Simulation summary

Crystal  Symmetry  System  Functional  Remark  Result  measured
Hf3ReOsHg2  Cmcm  -  r²SCAN  -  ΔH_f -0.4 eV per atom  -
Hg4Te3S  P-4m2  -  r2SCAN+rVV10  -  V/N 32 Å3/atom  -
AgWO3  Pm-3m  neutral O vacancy, O-rich  r²SCAN  -  formation enthalpy 4.8 eV  -
beta-Ta  P42/mnm  (001) surface  r²SCAN  -  specific surface energy 2.8 J/m²  Ta (bcc, Im-3m): mean surface energy = 2.8 J/m²
Zr16Te31  P3m1  -  r²SCAN  -  D_calc 5.73 g/cc; formation energy with respect to competing phases 28 meV atom⁻¹; atomization energy per atom 4.47 eV per atom; DOS at E_F 0.40 per eV per atom  -
Cu2BeSiSe2S2  Pc  -  HSE06  -  ΔH_f -0.7 eV per atom  -
Cs3SiF7  P4/mbm  -  r²SCAN  -  bulk modulus 27 GPa  -
NaSr14B5N15  P4/m  -  r²SCAN  the magnetic order is undecided  site magnetic moment (max.) 0.21 Bohr magnetons; μ_0M 0.02 T; Fermi-level spin polarization magnitude 98 %; min(E_non-FM) − E_FM 0.0 meV per magnetic atom  -
Ca7Ag16CdTe16  P-3m1  -  HSEsol  -  calculated band gap including spin-orbit coupling 0.34 eV; D_calc 6.53 g/cc; formation energy with respect to competing phases 13 meV atom⁻¹  -
CsGaC9SbTe  Cm  -  r2SCAN+rVV10  -  net spin moment 0.0 Bohr magnetons per atom  -
Na2Co3Fe3Se6  P3  -  r²SCAN  -  net spin moment 0.1 Bohr magnetons per atom  -
Ga2SbP  Pna21  -  HSE06  -  calculated energy gap 1.4 eV  -
MgCd3Te4  P-43m  -  r2SCAN+rVV10  -  D_calc 5.27 g/cc; formation energy with respect to competing phases 2 meV atom⁻¹; atomization energy per atom 2.61 eV per atom  -
6H-SiC  P63mc  -  the study of doping limits (r2SCAN, against HSE06's band edges)  -  n-type Fermi-level limit below E_C -1.55 eV; p-type doping limit relative to the valence band maximum -0.63 eV  -
LiAlZr6I12  R-3  (11-20) surface  r2SCAN+rVV10  -  E_ads of CO (this calculation's functional) -1.12 eV; adsorbate bond length d(CO) 1.139 angstrom  -
Cs2NaTaTe4  Fddd  -  r2SCAN+rVV10  -  net spin moment 0.0 Bohr magnetons per atom  -
La2YO4Br  P4/mmm  -  HSE06  -  calculated direct gap E_g^dir 4.26 eV  -
AlO(OH)  Pnma  -  r2SCAN, with faces that a learned potential relaxed and DFT didn't  -  5 nm particle formation energy from slabs optimized with a machine learning potential rather than DFT -2.399 eV per atom  -
Li2Ir  P-3m1  -  r²SCAN  -  V/N 14 Å3/atom  -
Cs2MgS3  Cc  -  r2SCAN+rVV10  -  ΔH_f -1.3 eV per atom  -
Ca3Ni2V(P2O7)3  P-1  -  r2SCAN+U  -  ΔH_f -2.7 eV per atom  -
WSi2P4  R3m  -  r²SCAN  -  V/N 19 Å3/atom  -
Zr4Si5Se  Cmcm  -  r²SCAN  -  shear modulus 88 GPa; elastic modulus (E) 215 GPa  -
CaTiN2  Pmmn  -  r²SCAN  -  V/N 13 Å3/atom  volume = 13.41 Å³/atom (293 K, diffraction)
Nb3Te2Br4(100) slab  P-1  -  r2SCAN+D4  -  specific surface energy 0.2 J/m²  -
Nb3Se8I4  P2/m  -  r2SCAN+rVV10  -  net spin moment 0.0 Bohr magnetons per atom  -
α-Zr  P63/mmc  no spin  r²SCAN  -  V/N 24 Å3/atom  Zr (P63/mmc): volume = 23.28 Å³/atom (diffraction)
MoSeCl  F-43m  -  r²SCAN  -  net spin moment 0.0 Bohr magnetons per atom  -
Mg8Zn3GaSe12(100) slab  Cm  -  r²SCAN  may be polar  specific surface energy 0.5 J/m²  -
BaOs2B2  I4/mmm  -  r²SCAN  -  ΔH_f -0.3 eV per atom  -
Co2Ni6Be3ZnSi4  F-43m  -  r²SCAN  -  D_calc 6.94 g/cc; formation energy with respect to competing phases 48 meV atom⁻¹; atomization energy per atom 4.75 eV per atom; DOS at E_F 0.37 per eV per atom  -
Rb3Ba70(BO3)24P23  P-3m1  -  r²SCAN  -  calculated energy gap 1.0 eV  -